DFT-PBEsol run on CsCl-type TiBe finished: bulk modulus K = 132 GPa
DFT-r2SCAN run on La4Fe6O15 (space group Cm) finished: bulk modulus K = 116 GPa
DFT-r2SCAN run on delafossite CuGaO2 (space group R-3m) finished: bulk modulus K = 175 GPa; vs experiment: bulk modulus = 202 GPa (delafossite, powder)
DFT-r2SCAN run on hexagonal MnNiAs (space group P-62m) finished: bulk modulus K = 118 GPa
DFT-r2SCAN run on orthorhombic TaRuAs (space group Pnma) finished: bulk modulus K = 251 GPa
DFT-r2SCAN run on tetragonal CaYCo2C2 (space group P-4m2) finished: bulk modulus K = 108 GPa
DFT-r2SCAN run on cubic Sm2Nb2O7 (space group Fd-3m) finished: bulk modulus K = 191 GPa
DFT-r2SCAN run on V2CrMn4Ga (space group I4/mmm) finished: bulk modulus K = 101 GPa